Computed values

tetragonal CsNa₂TaS₄ in I4̄2m, (100) face, 14.4 Å film; TM; ionisation energy: 5.90 eV
monoclinic Mo₂PtPd₆ in C2/m; EAM (force field); softest optical mode frequency at q = 0 (negative if unstable): 87.57 cm-1
orthorhombic CuSbSe in Pnma, (010) face, 8.2 Å film; r²SCAN+D3(BJ); γ_surf: 0.56 J m⁻²
Y2Ni6B, (111) film, about 9 Å thick (on the ordered crystal's own axes); hybrid DFT (HSE06); DOS near E_F (about ±0.2 eV): 0.394 states/eV per atom
hexagonal Sc₂SnN in P6₃/mmc, (101̄0) face, 14.1 Å film; DFT (r2SCAN); DOS near E_F (about ±0.2 eV): 0.521 states/eV per atom
TaNi3 in P63/mmc; r²SCAN+rVV10; cell volume per atom: 11.9 Å3/atom [measured: TaNi3 (Pmmn): volume = 12.34 Å³/atom (diffraction)]
trigonal MgCuSi in P31m, Va_{Mg}⁰ center, 27-atom cell; DFT (r2SCAN); DOS near E_F (about ±0.4 eV): 0.390 states/eV per atom
Mg3CdSn2O8 in C2/m, Sb substituting for Sn, 1 in 4; r²SCAN+D3(BJ); calculated maximum bandgap in the neighbourhood of the Fermi energy: 1.477 eV; calculated ε(lowest unoccupied) − ε(highest occupied): 0.000 eV
tetragonal CsAgCl₂, (100) face, 7.4 Å film; DFT-PBEsol; γ_surf: 0.20 J m⁻²
tetragonal CaCuO₂ in P4/mmm, Te_{Cu} center, 1 in 8; DFT (r2SCAN); length of lattice vector a: 3.893 Å; lattice parameter c: 3.188 Å; average nearest-neighbor distance at the 4-coordinate dopant site: 2.004 Å; ΔV/V (per-atom volumes): 3.936 %
tetragonal Cs₂SCl₄Br₂ in I4/mmm, (101) face, 11.9 Å film; TASK; ionisation energy: 6.21 eV
La2ZnTiO6 in P21/c, (010) surface, 8.4 Å film; hybrid DFT (HSE06); mean nearest-neighbour (NN) spacing: 2.012 Å; z_max − z_min of the slab's atomic positions: 7.585 Å; shortest nearest-neighbor distance: 1.817 Å